Simulation summary

rev-vdW-DF2 run on VPt2S2Se4 (P3m1), spins ferromagnetic finished: calculated bandgap = 0.0 eV
BEEF-vdW run on CuFe2Si (Fm-3m) finished: θD from elastic constants = 419.4 K
MGGAC run on Mo2S2SeTe, 2D form (remark: doubtful) finished: electron affinity = 4.6 eV
PET-OMAD-S+D3(BJ) (machine-learned potential) run on C12H12N2Te2 (P-1), at 2 GPa finished: V/N = 9 Å^3/atom; vs measured: C12H12N2Te2 (P-1) at ambient pressure: volume = 11.63 Å³/atom (93 K, diffraction)
HSE06 run on SrIn2SnO6 (R-3), +1% biaxial strain in the (0001) plane finished: out-of-plane strain ε⊥ for the (0001) orientation = -0.641 %
PBEsol+SOC run on Sc4ZrCd5 (P4/mmm) finished: calculated bandgap = 0.0 eV
PBEsol run on WOs3 (Pmmn) finished: θD from elastic constants = 449.9 K
BEEF-vdW run on Co5Cu2 (Immm) finished: total magnetic moment per atom = 1.2 μB/atom
PBEsol run on Co4NiCu5 (Cm), +2.4% biaxial strain in the (100) plane, other dimensions held finished: total magnetic moment per atom = 0.7 μB/atom
HSE06 run on BaO (P63mc) finished: calculated direct band gap = 3.866 eV; vs measured: BaO (NaCl type, Fm-3m): smallest direct gap = 3.98 eV (single crystal, 2 K, direct gap at X point)
r2SCAN run on WIrNi2 (I4/mmm) finished: mean magnitude of the group velocity on the Fermi surface = 3.324 10⁵ m/s
vdW-DF-cx run on Li9Zn2 (C2/m) (remark: doubtful: it includes the strain energy of another functional's geometry) finished: ΔHf = 0.0 eV atom⁻¹
r2SCAN run on CsRb3Pd2H8 (P-4), at 1 GPa finished: conduction-band effective mass = 0.99 m_e
HSE06 run on Cu4ZnCdSi2S4Se4 (P1) finished: calculated bandgap = 2.0 eV
r2SCAN+D3(BJ) run on bromoform (CHBr3) (P63), at 1.5 GPa finished: calculated bandgap = 3.8 eV
MACE-MPA-0 (machine-learned potential) run on MgLi2TiS4 (I-42m) finished: elastic stiffness c44 = 18.89 GPa, Poisson's ratio νH in the Hill approximation = 0.312, longitudinal sound velocity vl (polycrystalline) = 5.288 km/s, vt (polycrystal) = 2.765 km/s, θD from elastic constants = 329.2 K
PBEsol run on Gd2S2Te (P-3m1), on the lattice of Ac2S2Te finished: mean nearest-neighbour (NN) spacing = 2.943 angstrom, mean distance between the gadolinium site and the 4 closest atoms = 2.849 angstrom
MN12-SX run on KBaSb (P-62m) finished: calculated direct band gap = 1.183 eV, reciprocal of the direction-averaged inverse hole effective mass = 0.416 m_e
PBEsol run on Mg3Zn4Se7 (R3m) finished: bulk modulus B = 56 GPa
PBEsol run on Al4NAsSb2 (P3m1), on the lattice of Ga4NAsSb2 finished: calculated bandgap = 0.0 eV
TASK run on Cu2HgSiS2Se2 (Fmm2) finished: reciprocal of the direction-averaged inverse hole effective mass = 0.441 m_e
PBEsol run on NaLiCoS2 (Cm) finished: vt (polycrystal) = 3.000 km/s, θD from elastic constants = 388.9 K
optB86b-vdW run on Ni6AgAu (P4/mmm), no spin (remark: doubtful: it includes the strain energy of another functional's geometry) finished: energy with respect to the ferromagnetically initialized state = 30.64 meV per Ni atom
rVV10 run on Sn2H2Cl4 (P21/c) finished: ΔHf = -0.6 eV atom⁻¹